{"compound": "(010)-oriented Ge1 Hf1 O7 Sc2 surface", "space_group": "Cm", "system": "4.4 Å film", "method": "DFT-r2SCAN", "electron affinity [eV]": 2.17}
{"compound": "Bi1 Sb3 Te6", "space_group": "Cm", "system": "ultrathin sheet, 1 layer", "method": "PBE+D3(BJ)", "calculated minimum direct band gap [eV]": 0.942, "experiment": "bulk Bi1 Sb3 Te6 (alloy, R-3m): band gap 0.17 eV (FTIR absorption edge)"}
{"compound": "Ga1 In1 O4 Zn1", "space_group": "R3m", "system": "neutral vacancy on the O sublattice (next to 1 Ga and 3 In), 28-atom cell, from the pure elements", "method": "DFT (LDA)", "remark": "doubtful: it includes the strain energy of another functional's geometry", "formation energy E_f [eV]": 4.62}
{"compound": "(010)-oriented B2 Nb1 W1 surface", "space_group": "Amm2", "system": "6.4 Å film", "method": "DFT-PBE", "remark": "doubtful: it includes the strain energy of another functional's geometry", "surface energy per unit area [J m-2]": 3.82}
{"compound": "(0001)-oriented ordered Si0.5Ge0.5 surface", "space_group": "P63/mmc", "system": "6.4 Å film, hydrogen-capped", "method": "HSE06@PBE", "calculated electronic band gap [eV]": 2.11, "experiment": "Si0.5Ge0.5 (alloy, amorphous): optical gap 1.45 eV (film, hydrogenated a-Si,Ge:H, about 50 at.% Ge, glow discharge, Tauc plot)"}
{"compound": "Mo6 Se8 Tl1", "space_group": "R-3", "system": "Br substitutional on Se (3-fold site), 1 in 16", "method": "GFN1-xTB (tight binding)", "density of states within about 0.4 eV of the Fermi energy [states/eV per atom]": 0.756}
{"compound": "Al1 N3 Sc2", "space_group": "Cmc21", "method": "DFT-PBEsol", "lowest Γ-point phonon frequency excluding acoustic modes (imaginary reported as negative) [cm-1]": 214.6}
{"compound": "Au2 Cu1", "space_group": "P-3m1", "system": "Fe substitutional on Cu, 1 in 9", "method": "DFT-PBE", "density of states within about 0.4 eV of the Fermi energy [states/eV per atom]": 0.379, "degree of spin polarisation around EF [%]": -22.80, "total magnetic moment per cell [μ_B]": 3.228, "largest on-site spin moment [μ_B]": 3.062}
{"compound": "Mo1 Se1 Te1", "space_group": "P-3m1", "system": "ultrathin sheet, 3 layers", "method": "HSE06@PBE", "calculated electronic band gap [eV]": 0.90}
{"compound": "Ga4 Ru3", "space_group": "P-1", "method": "DFT-PBEsol", "density of states within about 0.4 eV of the Fermi energy [states/eV per atom]": 0.715}
{"compound": "WMo2Ni2", "space_group": "C2/m", "method": "PET-OMat-S (machine-learned potential)", "ΔEf [eV per atom]": 0.08}
{"compound": "(10-11)-oriented P3 Sn4 surface", "space_group": "R-3m", "system": "10.4 Å film", "method": "PBE+D3", "density of states within about 0.2 eV of the Fermi energy [states/eV per atom]": 0.372}